Pb2ZrTiN4 [P4mm], on the lattice of Ba2ZrTiN4
functional: HSE06 hybrid DFT
calculated smallest direct gap: 0.999 eV
hole mass (harmonic mean over directions): 0.303 m_e

tetragonal VMoNi8 [P4/m], -0.8% [100] uniaxial strain
functional: AM05
density of states within about 0.2 eV of the Fermi level: 1.190 states/eV per atom

cubic AuSnSb [F-43m]
functional: sX-LDA
remark: doubtful
density of states within about 0.2 eV of the Fermi level: 0.230 states/eV per atom

cubic LiTbNiSn [F-43m]
functional: PET-OMat-S (machine-learned potential)
remark: without LO-TO splitting
top optical phonon: 355 cm⁻¹

tetragonal ZnLuAlSe4 [I-4]
functional: DFT (PBEsol)
volume: 26 Å³ per atom

rutile vanadium(IV) oxide [P42/mnm], applied [001]–[100] shear of +1.5%
functional: r2SCAN meta-GGA
net moment: 0.3 μB per atom

orthorhombic barium indium oxide, -2% [010] uniaxial strain
functional: HSE06 hybrid DFT
calculated smallest direct gap: 2.156 eV
lab value: Ba2In2O5 (Ima2): optical gap = 2.94 eV (at an unstated temperature, by diffuse reflectance spectroscopy, on a polycrystal)

trigonal Ga2SiGeO6 [P31m], pressure: 12 GPa
functional: TPSS
hole mass (harmonic mean over directions): 0.924 m_e

TlIF6 [R-3m]
functional: HSE06 hybrid DFT
calculated band gap: 4.8 eV

LiVPt2 [P4/mmm]
functional: DFT-LDA
energy of formation: -0.6 eV per atom

tetragonal PdAgGa2 [P4/mmm]
functional: DFT-LDA
remark: doubtful
mean Fermi velocity: 8.133 10⁵ m/s

tetragonal ZnCdTe2 [P-4m2], -1.5% [110] uniaxial strain
functional: DFT (PBEsol)
volume: 31 Å³ per atom